Measurements on Na2NiO2 (Cmc21) find a volume of 11.84 Å³/atom (diffraction). When the sodium nickel oxide Na2NiO2 (space group Cmc21) is calculated with SevenNet-l3i5 (machine-learned potential), the volume is 12.0 Å³/atom.
We ran PBE+D3(BJ) on BAlPBi (space group R3m) (under 4 GPa pressure) and found that its volume is 18.0 Å³/atom.